| formula | symmetry | case | functional | remark | V/N [Å³ per atom] | experiment |
|---|---|---|---|---|---|---|
| orthorhombic O8 Si1 Ti1 Zr2 | Cmmm, no. 65 | -2% uniaxial strain parallel to [100] | MACE-MPA-0 (machine-learned potential) | - | 11 | - |
| tetragonal vanadium pentoxide | I4/mmm, no. 139 | under 5 GPa | PBE | - | 15 | V2O5 (Pmmn) at ambient pressure: volume 12.80 Å³/atom (292 K, diffraction) |
| cubic cesium hexafluoroaluminate | Fm-3m, no. 225 | -1% uniaxial strain parallel to [111] | MACE-MPA-0 (machine-learned potential) | - | 21 | unstrained Cs3AlF6 (Fm-3m): volume 20.26 Å³/atom (diffraction) |
| Au3Cu4 | Imm2 | +2% biaxial strain in the (001) plane | PBEsol | - | 14 | - |
| orthorhombic ordered WGe0.2Si1.8 | Fmm2, no. 42 | -1% isotropic strain within the (001) plane | PBE | - | 14 | - |
| niobium gallium carbide MAX phase | - | - | PBEsol | - | 14 | - |
| trigonal Cd4 S2 Se1 Te1 | P3m1, no. 156 | - | SevenNet-0+D3(BJ) (machine-learned potential) | - | 28 | - |
| MgZnO2 | Pmn21 | -1.5% uniaxial strain along [001] | PBE | - | 12 | - |
| NiAs-type molybdenum mononitride | - | - | PBE | - | 10 | MoN (P63mc): volume 10.01 Å³/atom (diffraction) |
| monoclinic Ge1 In2 O7 Si1 | Cm, no. 8 | - | SevenNet-0 (machine-learned potential) | - | 13 | - |
| hexagonal Mo1 Te4 Ti1 | P-6m2, no. 187 | +2.4% isotropic strain within the (0001) plane | LDA | - | 25 | - |
| trigonal Bi2 Pb2 Se5 | P-3m1, no. 164 | - | rev-vdW-DF2 | - | 29 | - |
| tetragonal Hf1 O8 Si2 Zr1 | I-4m2, no. 119 | - | PET-OMat-S (machine-learned potential) | - | 11 | - |
| rhombohedral Al3 Pt1 | R-3m, no. 166 | - | PBEsol | - | 16 | - |
| cubic Cs2 F6 Li1 Y1 | Fm-3m, no. 225 | - | LDA | - | 16 | - |
| orthorhombic Ge1 Pb1 S2 | Pmc21, no. 26 | -0.5% uniaxial strain parallel to [100] | rev-vdW-DF2 | - | 23 | - |
| tetragonal Ge1 Sc2 Se2 Te2 | I-4m2, no. 119 | +3% uniaxial strain parallel to [100] | PBEsol | - | 26 | - |
| monoclinic ordered MnS0.8Se0.2 | Cm, no. 8 | - | MACE-MPA-0 (machine-learned potential) | - | 24 | - |
| β-tridymite SiO2 | P63/mmc | - | r2SCAN | - | 17 | volume 15.23 Å³/atom (diffraction) |
| trigonal ordered In0.5Al0.5N | P3m1, no. 156 | - | PBE | - | 13 | - |
| rhombohedral ordered Li3Cd0.5Zn0.5 | R-3m, no. 166 | -2.4% isotropic strain within the (0001) plane | MACE-MPA-0 (machine-learned potential) | - | 17 | - |
| rhombohedral PZT 50/50 | R3m, no. 160 | +1% isotropic strain within the (0001) plane | r2SCAN | - | 14 | - |
| Nb2WMoS8 | Pmm2 | - | rev-vdW-DF2 | - | 19 | - |
| tetragonal Al1 Pt2 | I4/mmm, no. 139 | - | PBEsol | - | 14 | - |
| monoclinic ordered In0.75Ga0.25N | C2/m, no. 12 | +1.6% isotropic strain within the (001) plane | PET-MAD-S 1.6 (machine-learned potential) | - | 12 | - |
| tetragonal Al4 Co1 Rh2 Ru1 | P4mm, no. 99 | -2.25% isotropic strain within the (001) plane | PBE | - | 13 | - |
| monoclinic Ag1 Al1 Li4 Sn2 | C2/m, no. 12 | - | PET-OMAD-S (machine-learned potential) | - | 19 | - |
| rhombohedral Ga1 O6 Sc3 | R3, no. 146 | +0.5% isotropic strain within the (0001) plane | optB88-vdW | - | 11 | - |
| trigonal Pb3 Se1 Te2 | P-3m1, no. 164 | - | PET-OMat-S (machine-learned potential) | - | 34 | - |
| tetragonal Co1 Fe1 Mn1 | I4mm, no. 107 | -2% uniaxial strain parallel to [110] | vdW-DF-cx | doubtful | 10 | - |
| orthorhombic H4 Mg1 Sr1 | Cmc21, no. 36 | under 2 GPa | SevenNet-l3i5 (machine-learned potential) | - | 12 | - |
| rhombohedral Fe1 Ir3 Sn4 | R3, no. 146 | +0.8% isotropic strain within the (0001) plane | MACE-MPA-0 (machine-learned potential) | not the ground state | 17 | - |